Calculated properties

crystal & symmetry & system & theory & result & measured \\
\hline
AcF$_6$Y & P$\bar{6}$, #174 & - & r2SCAN & formation enthalpy -4.45 eV atom⁻¹ & - \\
Mg$_2$O$_6$PbSn(0001) surface & R$\bar{3}$, #148 & - & r2SCAN+rVV10 & semilocal IP 6.23 eV; electron affinity (semilocal DFT) 4.04 eV & - \\
Ag$_2$Cl$_4$Zn & Fddd, #70 & - & r2SCAN+D4 & density 4.18 g cm⁻³; energy above the lowest-energy combination of other phases 27 meV/atom & - \\
NaO$_2$Tl & R$\bar{3}$m, #166 & - & HSE06 & calculated band-gap energy 1.84 eV & - \\
C dopant in Al$_{16}$Ga$_{30}$In$_2$N$_{48}$ under an applied strain of +0.6% & - & - & HSE (32% exact exchange) & energy above the strain-free binary end members 23 meV per cation & - \\
KI & P63/mmc & - & r2SCAN+rVV10 & formation enthalpy -1.66 eV atom⁻¹ & KI (Fm-3m): formation enthalpy = -327.7 kJ/mol (298 K, thermochemical tables) \\
PrAg2Ge2 & I4/mmm & (001) surface & r2SCAN & surface energy 1.02 J/m2 & - \\
CuGaO2, doped with 10^20.6 cm⁻³ Mg, grown at 520 °C with anion share 0.7 and copper share 1 & - & - & r2SCAN & acceptor energy level 0.452 eV & - \\
BaLa3 & Pm-3m & - & PBE & density 5.66 g cm⁻³; energy above the lowest-energy combination of other phases 151 meV/atom; cohesion energy 3.50 eV atom⁻¹; DOS at E$_F$ 1.99 per eV per atom & - \\
As$_4$MgRh$_6$(10$\bar{1}$1) surface & P$\bar{6}$m2, #187 & - & learned potential, on a structure that it relaxed and DFT didn't & ΔE$_{ads}$ of N* (MLFF energy, MLFF-optimised geometry) 1.33 eV; ΔE$_{ads}$ of O* (MLFF energy, MLFF-optimised geometry) 0.69 eV; E$_{ads}$(N) − E$_{ads}$(O) (MLIP relaxation and energies) 0.64 eV & - \\
BrIn & Fm$\bar{3}$m, #225 & - & HSE06 & calculated band-gap energy 1.77 eV & BrIn (Cmcm): band gap = 2.13 eV (an indirect exciton gap, at 2 K, by wavelength-modulated absorption, on a single crystal) \\
GaN: GaN with 1 O added, and 1 Ga and 1 N removed, in charge state −1, structure f26061 & - & - & PBEsol & energy difference ΔE with respect to the starting configuration 3.18 eV & - \\
B$_3$W(310) surface & C2/m, #12 & - & r2SCAN & vacuum work function 4.91 eV & - \\
HfO2: polar orthorhombic HfO2 with 2 Si added, and 2 Hf and 1 O removed, in charge state +2, structure ce8278 & - & - & r2SCAN & energy difference ΔE with respect to the starting configuration -0.36 eV & - \\
Cd$_3$O$_5$Si & P4/nmm, #129 & - & r2SCAN & V/N 12.9 Å3/atom & - \\
SnSe doped to 10^15 cm⁻³ with silver and grown at 500 °C with the anion chemical potential a fraction 1 of the way from the anion-poor to the anion-rich limit & - & - & HSE (33% exact exchange) with charged-cell correction & acceptor energy level 0.000865 eV & - \\